Simulation summary

ReSn3S6Se2 (Pm) was studied in rev-vdW-DF2, where its mean distance from the Re site to its 6 nearest neighbours equals 2.453 Å.

Within DFT-r2SCAN, K$_4$Na$_2$PBi (P$\bar{6}$m2, No. 187) (lattice parameters set to K$_4$Na$_2$AsBi values) is found to have a computed band gap of 0.38 eV.

Within TASK, NaHCl$_2$ (Pnnm, No. 58) (under uniaxial strain of +1.5% in the [010] direction) (remark: doubtful) is found to have a mean electron effective mass of 2.00 m_e.

W$_3$Mo$_2$N$_5$ (Cm, No. 8) (-1% biaxial strain parallel to (001)) was studied in rSCAN, where its computed band gap equals 0.00 eV.

Within DFT-HSE06, CaTiN2O8 (C2/m) is found to have a mean distance from the N site to its 4 nearest neighbours of 1.357 Å.

Mo3NbCN3 (Amm2) was studied in LAK, where its density of states within about 0.2 eV of the Fermi level equals 0.341 states/eV per atom.

Mn$_2$Fe$_3$Zn$_4$ (P$\bar{3}$m1, No. 164) (under 12 GPa) was studied in vdW-DF-cx, where its density of states within about 0.2 eV of the Fermi level equals 0.669 states/eV per atom, its spin polarisation near the Fermi level equals -17.24 % and its largest spin moment on one atom equals 2.741 μB.

Within LAK, quaternary Heusler MnFeCoGa (F-43m) (+1.5% biaxial strain in the (001) plane) is found to have a net magnetic moment of 1.81 μB/atom. As measured, unstrained MnFeCoGa (F-43m) has a saturation moment per atom of 0.8025 μB (5 K, SQUID magnetometry).

MgY$_2$ (I4/mmm, No. 139) was studied in DFT-PBEsol, where its volume equals 28.1 Å³/atom.

Within GAM, Ge$_2$H$_4$O$_2$SSe (Pc, No. 7) (under 2 GPa) is found to have a mean electron effective mass of 0.68 m_e.

Within rev-vdW-DF2, TiPtS$_4$ (P$\bar{3}$m1, No. 164) is found to have a density of states within about 0.4 eV of the Fermi level of 0.248 states/eV per atom.

Within PBEsol+DMFT, Sr2Pd4Si3 (I-4m2) is found to have a computed band gap of 0.00 eV.